Simulation summary

formula & space group & case & theory & remark & valence band maximum below the vacuum level [eV] & lab value \\
\hline
Hf2S3Se & - & sheet & HSE & - & 6.6 & - \\
orthorhombic tantalum(V) nitride & - & (001) face, 10.2 Å slab & GGA-PBEsol & - & 4.8 & Ta3N5 (orthorhombic, Cmcm): ionisation energy = 6.2 eV (nanostructure, UPS) \\
InAl2As3 & Imm2 & (010) surface, 6.2 Å film & SCAN & - & 5.4 & - \\
trigonal In$_{3}$AlGa$_{2}$P$_{3}$As$_{3}$ & P31m & (10$\bar{1}$0) face, 12.3 Å slab & PBE+D3(BJ) & - & 4.9 & - \\
AlB2N3 & P3m1 & (11-20) surface, 4.1 Å film & GGA-PBEsol & - & 5.1 & - \\
baddeleyite-type hafnium oxide & - & (010) face, 10.4 Å slab & GGA-PBE & - & 3.7 & - \\
wurtzite InN & P63mc & (10-10) surface, 6.2 Å film & rev-vdW-DF2 & - & 5.4 & - \\
BiSc$_{3}$Se$_{2}$S$_{4}$ & - & two-dimensional structure & DFT-LDA & doubtful & 7.0 & - \\
cubic gallium antimonide & - & (110) face, 6.6 Å slab & PBE+D3(BJ) & - & 4.6 & ionisation energy = 4.91 eV ((110) face) \\
Bi$_{2}$InSbTe$_{6}$ & - & two-dimensional structure & HSE & doubtful & 5.6 & - \\
monoclinic BiSbSeTe$_{2}$ & Pm & two-dimensional structure, 1-layer & HSE & doubtful & 5.4 & - \\
hexagonal Ga$_{2}$TeSe & P6$_{3}$mc & two-dimensional structure, 2-layer & HSE06@PBE & doubtful & 5.2 & - \\
trigonal BAlN$_{2}$ & P3m1 & (11$\bar{2}$0) face, 5.7 Å slab & MS2 & - & 5.1 & - \\
rhombohedral GeCrTe$_{3}$ & R$\bar{3}$ & two-dimensional structure, 1-layer & WC & - & 5.0 & - \\
rhombohedral rubidium hexafluoroarsenate (RbAsF$_{6}$) & R$\bar{3}$ & (11$\bar{2}$0) face, 7.6 Å slab & GGA-PBEsol & - & 9.5 & - \\
hexagonal InAlO$_{3}$ & P6$_{3}$/mmc & (10$\bar{1}$0) face, 5.6 Å slab & PBE0@PBE & - & 7.7 & - \\